First-principles data

Q: What does r²SCAN give for Tl2SiF6 [P-3m1]?
A: The mean surface energy of the equilibrium shape is 0.15 J/m², the share of the equilibrium shape on its main form of face is 44 %, the flatness of the equilibrium shape is 1.6, the elongation of the equilibrium shape is 1, the sphericity of the equilibrium shape is 0.86 and the formation energy of a 5 nm particle is -2.849 eV per atom.

Task: estimate the r²SCAN result for VW8O25 [P2].
Answer: density 6.82 g/cm³, energy above competing phases 18 meV/atom, cohesive energy 6.43 eV/atom and states at Fermi level 0.12 per eV per atom

Q: What does r²SCAN give for the (401) CaScHf3N5 surface [C2/m]?
A: The surface energy is 1.58 J/m2.

Q: What does HSEsol give for BiIn31Sn8S32 [R3]?
A: The net moment is 0.00 μB/atom.

Q: What does RPBE give for the (110) surface of Mg32OTe31 [P-43m]?
A: The adsorption energy of H by RPBE is 1.29 eV.

Task: estimate the r²SCAN+rVV10 result for Bi2GeS4 [R-3m].
Answer: energy of formation -0.34 eV/atom

Q: What does DD-RSH-CAM give for SrCa3N2F2 [R-3m]?
A: The calculated band gap by DD-RSH-CAM is 3.75 eV.

Q: What does r²SCAN give for ScGa2Al [P4/mmm]?
A: The calculated band gap is 0.00 eV.

Task: estimate the r²SCANh result for NaBiNiWO6 [P21].
Answer: volume 11.7 Å³/atom

Task: estimate the r²SCAN result for Ba3PdRu2O9 [P63/mmc].
Answer: volume 14.1 Å³/atom

Task: estimate the r²SCAN result for CaGdLuO4 [Pnma] (remark: the magnetic order is undecided).
Answer: net moment 1.00 μB/atom

Q: What does r²SCAN give for the (021) Hf3Ir2CuInSb2 surface [Imm2] (remark: may be polar)?
A: The surface energy is 1.90 J/m2.

Q: What does r²SCAN+rVV10 give for CsSe4S5 [P-1]?
A: The volume is 29.8 Å³/atom.

Q: What does a learned potential, on a structure that the potential relaxed and DFT didn't give for LiO2 [Pnnm]?
A: The volume by a learned potential, on a structure that it relaxed and DFT didn't is 9.09 Å³ per atom, the formation energy by a learned potential, on a structure that it relaxed and DFT didn't is -0.994 eV per atom and the energy above rivals by a learned potential, on a structure that it relaxed and DFT didn't is 122 meV per atom.
Experimentally, it has a volume of 9.61 Å³/atom (diffraction).

Q: What does r²SCAN give for Sc4B2N3 [P-3m1]?
A: The density is 4.11 g/cm³, the energy above competing phases is 28 meV/atom, the cohesive energy is 6.49 eV/atom and the states at Fermi level is 0.13 per eV per atom.

Task: estimate the r²SCAN+rVV10 result for the (001) ordered Sn0.5Ge0.5Te0.5Se0.25S0.25 surface [Pmc21].
Answer: surface energy 0.29 J/m2